Simulation summary

At the DFT (r2SCAN) level, CZTS (Cu₂ZnSnS₄) (P4̄2c) (remark: without LO-TO splitting) shows a highest optical phonon frequency at Γ of 357 cm-1. In experiments on Cu2ZnSnS4 (I-4), the highest zone-centre phonon is 352 cm⁻¹ (single crystal, polarised Raman scattering).
At the DFT (r2SCAN) level, the lithium radium yttrium sulfide LiRaYS₃ (Cmcm) (calculated at 600 K) shows a frequency below which phonons contribute 50% of κ_L in 100 nm grains of 75 cm-1 and a frequency below which phonons contribute 90% of κ_L in 100 nm grains of 193 cm-1.
At the DFT (r2SCAN) level, the zirconium titanium palladium antimonide Zr₂TiPd₄Sb₄ (I4̄2m) (calculated at 300 K) shows a frequency at which the normalised accumulated lattice thermal conductivity reaches 50% of 43 cm-1 and a frequency at which the normalised accumulated lattice thermal conductivity reaches 90% of 93 cm-1.
According to DFT (r2SCAN), dibarium silicide (Ba₂Si) (Pnma) (calculated at 300 K) has a κ_L,a of 1.0 W/m-K, a b-direction phonon thermal conductivity k_ph of 1.1 W/m-K and a lattice thermal conductivity κ_l in the c direction of 1.1 W/m-K.
At the DFT (r2SCAN) level, lithium hexafluorotitanate (Li₂TiF₆) (P4₂/mnm) shows a hull distance of 0.0 meV atom⁻¹, a crystal binding energy relative to isolated atoms of 4.96 eV per atom and a density of 3.08 g cm⁻³.
At the DFT (r2SCAN) level, cubic indium nitride shows a V/N of 15.6 Å^3/atom. Experimentally, InN (P63mc) has a volume of 15.39 Å³/atom (diffraction).
At the DFT (r2SCAN) level, SrGe₂B₂O₈ (Pnma) (calculated at 300 K) shows a lattice component of thermal conductivity (κ_l) of 3.1 W/m-K, a k_L (no isotope scattering) of 3.1 W/m-K, a lattice thermal conductivity at a grain size of 100 nm of 2.3 W/m-K, a lattice thermal diffusivity of 1.4 mm²/s, a volumetric heat capacity at constant volume of 2.20 MJ/(m³ K) and a heat-capacity-weighted anharmonic phonon linewidth as a percentage of frequency of 2.0.
According to r2SCAN+SOC, conduction electrons in CsCa(CO₃)F (P6̄2m) has a thermopower at 900 K for a doping level of 1e+18 cm⁻³ of -564 uV/K, a thermopower at 900 K for a doping level of 1e+19 cm⁻³ of -367 uV/K, a thermopower at 900 K for a doping level of 1e+20 cm⁻³ of -180 uV/K and a thermopower at 900 K for a doping level of 1e+21 cm⁻³ of -54 uV/K.
According to DFT (r2SCAN), ZnTi(SO₄)₃ (R3c) has a strongest IR peak position of 929 cm-1, an intensity of the strongest IR band of 4329 km/mol, a total intensity of the IR-active modes of 22243 km/mol and a highest infrared-active longitudinal optical mode frequency of 1307 cm-1.
At the r2SCAN+U level, wolframite-type manganese tungstate shows a vibrational Helmholtz energy A_vib at 50 K of 70 meV atom⁻¹, a vibrational Helmholtz energy A_vib at 100 K of 68 meV atom⁻¹, a vibrational Helmholtz energy A_vib at 200 K of 59 meV atom⁻¹, a vibrational Helmholtz energy A_vib at 298 K of 43 meV atom⁻¹, a vibrational Helmholtz energy A_vib at 600 K of -43 meV atom⁻¹ and a vibrational Helmholtz energy A_vib at 1000 K of -211 meV atom⁻¹.
At the HSE06+SOC level, holes in delafossite CuGaO2 (R-3m) shows a thermopower at 300 K for a doping level of 1e+18 cm⁻³ of 783 uV/K, a thermopower at 300 K for a doping level of 1e+19 cm⁻³ of 584 uV/K, a thermopower at 300 K for a doping level of 1e+20 cm⁻³ of 386 uV/K and a thermopower at 300 K for a doping level of 1e+21 cm⁻³ of 190 uV/K.
According to DFT (r2SCAN), yttrium pentaphosphide (YP₅) (P2₁/m) (remark: without LO-TO splitting) has a highest optical phonon frequency at Γ of 506 cm-1.
At the DFT (r2SCAN) level, morinite (NaCa₂Al₂(PO₄)₂(OH)F₄·2H₂O) shows a F rms displacement from equilibrium along a, ⟨u_a²⟩^(1/2), at 298 K of 0.103 Å, a root-mean-square displacement of fluorine atoms along b at 298 K of 0.088 Å and a u_rms of F along c at 298 K of 0.095 Å.
According to r2SCAN+SOC, holes in Zn(IO3)2 (P21) has a thermopower at 900 K for a doping level of 1e+18 cm⁻³ of 825 uV/K, a thermopower at 900 K for a doping level of 1e+19 cm⁻³ of 626 uV/K, a thermopower at 900 K for a doping level of 1e+20 cm⁻³ of 428 uV/K and a thermopower at 900 K for a doping level of 1e+21 cm⁻³ of 230 uV/K.
At the DFT (r2SCAN) level, Sr2ZnCoO2Se2 (P3m1) (at 300 K) shows a lattice component of thermal conductivity (κ_l) of 5.4 W/m-K, a k_L (no isotope scattering) of 5.5 W/m-K, a lattice thermal conductivity at a grain size of 100 nm of 4.0 W/m-K, a lattice thermal diffusivity of 3.0 mm²/s, a volumetric heat capacity at constant volume of 1.84 MJ/(m³ K) and a heat-capacity-weighted anharmonic phonon linewidth as a percentage of frequency of 1.2.
At the r2SCAN+rVV10 level, Cs₆OCl₄ (R3̄c) shows an rms atomic displacement of cesium per Cartesian direction at 0 K of 0.051 Å, an rms atomic displacement of oxygen per Cartesian direction at 0 K of 0.074 Å and an rms atomic displacement of chlorine per Cartesian direction at 0 K of 0.072 Å.